Simulation summary

BiB<sub>2</sub>O<sub>4</sub>F (space group No. 145); GW (G₀W₀@r2SCAN); calculated electronic band gap 6.93 eV [measured: band gap = 4.43 eV (powder, 295 K, UV-Vis diffuse reflectance)]
MoTi<sub>3</sub>C<sub>3</sub> (space group No. 63); r²SCAN; calculated electronic band gap 0.00 eV